We ran DFT (r2SCAN) on Cd2Os2O7 (Fd-3m) and found that its mean atomic volume is 12.1 Å^3/atom. We ran rev-vdW-DF2 on Sc$_{2}$B$_{3}$N$_{5}$ (Fmm2, orthorhombic) and found that its m$_{h}$* (harmonic average over directions) is 1.328 m_0. When Ge$_{3}$C (P$\bar{4}$m2, tetragonal) is calculated with DFT (r2SCAN), the mean atomic volume is 17.0 Å^3/atom. When GaAl2Sb2As (Imm2) is calculated with DFT (PBE), the E$_{form}$ is -0.23 eV/atom. When ReBiO4 (Cmcm) (-1% uniaxial strain along [001]) is calculated with PET-MAD-S 1.6 (machine-learned potential), the mean atomic volume is 13.2 Å^3/atom. Experimentally, unstrained ReBiO4 (Cmcm) has a volume of 13.20 Å³/atom (diffraction). We ran DFT (r2SCAN) on MoReSe$_{4}$ (P$\bar{6}$m2, hexagonal) (remark: doubtful: it includes the strain energy of another functional's geometry) and found that its E$_{form}$ is -0.42 eV/atom. We ran DFT (r2SCAN) on a 2D sheet of LaTe$_{3}$ and found that its vacuum work function is 5.73 eV. We ran DFT-LDA on MgCu$_{2}$TiO$_{4}$ (C2/m, monoclinic) (+3% biaxial strain in the (100) plane) and found that its calculated minimum direct band gap is 0.960 eV. We ran SevenNet-0 (machine-learned potential) on alpha-quartz GeO$_{2}$ (P3$_{2}$21, trigonal) (-1.5% uniaxial strain along [1-100]) and found that its energy difference ΔE with respect to the unstrained lattice is 0.498 meV atom⁻¹ and its uniaxial normal stress (compression negative) is -0.746 GPa. When Ta$_{2}$CrC$_{3}$ (Immm, orthorhombic) is calculated with MACE-MPA-0 (machine-learned potential), the mean atomic volume is 10.4 Å^3/atom. When Cu$_{2}$InGaO$_{4}$ (P$\bar{3}$m1, trigonal) is calculated with DFT (r2SCAN), the G$_{H}$ is 47.53 GPa, the VRH-averaged elastic modulus E is 129.2 GPa, the elastic stiffness coefficient c$_{11}$ is 203.7 GPa, the elastic stiffness coefficient c$_{12}$ is 92.15 GPa and the elastic stiffness coefficient c$_{13}$ is 109.3 GPa. When dolomite (CaMgC$_{2}$O$_{6}$) (-2.4% biaxial strain in the (0001) plane) is calculated with r²SCAN+rVV10, the mean atomic volume is 10.3 Å^3/atom. When unstrained CaMgC2O6 (R-3) is measured, the volume is 10.69 Å³/atom (diffraction).